Calculated properties

CuBiO₂ (P4mm, No. 99) by optB88-vdW → formation energy -0.91 eV/atom
BiSbSeTe2 (C2/m), C2/m order with 67% unlike pairs by r2SCAN+rVV10 (remark: doubtful: the gap is so narrow that the bands may be crossed or inverted) → computed band gap 0.02 eV
Mo₂V₂S₇Se (Pm, No. 6), -3% axial strain in the [001] direction by DFT (LDA) → density of states within about 0.4 eV of the Fermi level 0.405 states/eV per atom, largest spin moment on one atom 0.000 μB, spin polarisation near the Fermi level -16.10 %
antiperovskite Sr₃NP (Pm-3m, No. 221) by DFT-PBEsol → computed smallest direct gap 0.378 eV
MgCdZnO₃ (Cm, No. 8), +1.5% shear, axes [010] and [001] by DFT-PBEsol → lowest optical phonon at the zone centre (negative if imaginary) 86.19 cm⁻¹
MnFe₂Pt₂Ni₇ (Pmmm, No. 47) by DFT (LDA) → density of states within about 0.4 eV of the Fermi level 0.947 states/eV per atom, spin polarisation near the Fermi level -32.01 %, largest spin moment on one atom 3.327 μB
Al5P2As3 (R3m) by DFT-r2SCAN → formation energy -0.67 eV/atom
ordered InP₀.₇₅As₀.₂₅ (R3m, No. 160), biaxially strained by +2% in the (0001) plane by PET-OMAD-S (machine-learned potential) → energy relative to the unstrained cell 8.051 meV/atom, mean in-plane stress, positive in tension 2.417 GPa
ordered Hf₀.₇₅Zr₀.₂₅O₂ (Pmm2, No. 25) by DFT (LDA) → formation energy -3.95 eV/atom
Ni₂In₃ (P-3m1, No. 164), P = 9 GPa by DFT-PBEsol → lattice constant a 4.253 Å, lattice constant c 5.168 Å, density 9.476 g/cm³, mean distance to the nearest neighbour 2.566 Å, shortest distance from Ni to its first shell of neighbours 2.563 Å, longest distance from Ni to its first shell of neighbours 2.863 Å; vs lab value: Ni2In3 (δ', D5_13, P-3m1) at ambient pressure: a = 4.39, c = 5.3 Å
CsPbClBr₂ (P4/mmm, No. 123) by PET-OMAD-S (machine-learned potential) → formation energy -1.44 eV/atom
Pt₃NiTi₂Si₂ (Pm, No. 6) by DFT-PBE → mean distance from the Ti site to its first shell of neighbours 2.745 Å
NbS2, sheet, on the lattice of VS2 by DFT-r2SCAN → work function 6.08 eV
TiPtSi (F-43m, No. 216), biaxially strained by -2.4% in the (001) plane by DFT-PBE (remark: without LO-TO splitting) → highest zone-center phonon frequency 305 cm-1
TaNbMnNi₅ (P2₁/m, No. 11) by DFT-PBE → lattice constant a 4.570 Å, lattice constant b 5.154 Å, lattice constant c 8.722 Å, β of the conventional cell 101.2 °
Li2TeO3 (Cmm2) by r2SCAN+D3(BJ) → mean electron effective mass 0.81 m_e
SrAl₂ZrO₆ (R32, No. 155), P = 8 GPa by DFT-PBE → computed band gap 3.67 eV
ordered Ge₀.₅Sn₀.₅As (R3m, No. 160) by PET-OMat-S+D3(BJ) (machine-learned potential) (remark: without LO-TO splitting) → highest zone-center phonon frequency 246 cm-1
ordered Ga₀.₇₅Al₀.₂₅N (Pm, No. 6), biaxially strained by -0.75% in the (001) plane by DFT-r2SCAN → computed smallest direct gap 2.927 eV; vs lab value: Ga0.75Al0.25N (alloy, P63mc): band gap = 3.95 eV (film, 106 nm, 300 K, spectroscopic ellipsometry)
GdGaO3 (R-3c) by SevenNet-0 (machine-learned potential) → formation energy -2.66 eV/atom
MgZn₂O₃ (Cmc2₁, No. 36), 33% unlike-species pairs, Cmc21 ordering by DFT-PBE → formation energy -1.85 eV/atom
AlGaNAs (Pmm2) by DFT-PBEsol (remark: without LO-TO splitting) → highest zone-center phonon frequency 581 cm-1
TaNbO₅ (P2₁/m, No. 11), biaxially strained by +3% in the (001) plane by DFT-PBE → longest distance from Nb to its first shell of neighbours 2.252 Å, strain normal to the (001) plane -1.809 %
Ta2Si (I4/mcm) by MS2 (remark: doubtful: it includes the strain energy of another functional's geometry) → formation energy -0.48 eV/atom; vs lab value: formation enthalpy = -125.5 kJ/mol (298 K)
Ag₅Ge₂ (R-3m, No. 166) by SCAN → density of states within about 0.2 eV of the Fermi level 0.310 states/eV per atom
CaZrAg₂Pb₂ (P-62m, No. 189), P = 4 GPa by DFT-PBE → change in volume -5.476 %
Pb₂CGe (P3m1, No. 156) by revPBE (remark: doubtful) → density of states within about 0.2 eV of the Fermi level 0.306 states/eV per atom
AlGa₅Se₆, 2D slab, biaxially strained in plane by +0.75% by DFT-PBE (remark: doubtful) → electron affinity 3.96 eV
ordered Ge₀.₂Si₀.₈ (C2/m, No. 12), +1% axial strain in the [010] direction by DFT-PBE → longest distance from Si to its first shell of neighbours 2.418 Å, mean transverse strain -0.199 %
hexagonal LiO (P6₃/mmc, No. 194), biaxially strained by +0.75% in the (0001) plane by PET-OMat-S (machine-learned potential) → volume 8.4 Å³/atom; vs lab value: unstrained LiO (P63/mmc): volume = 8.47 Å³/atom (diffraction)
beta-GaSe (P6₃/mmc, No. 194) by DFT-r2SCAN → computed band gap 1.33 eV; vs lab value: band gap = 2.0 eV
CuHfF₆ (P-1, No. 2) by DFT-PBEsol → longest distance from F to its first shell of neighbours 2.002 Å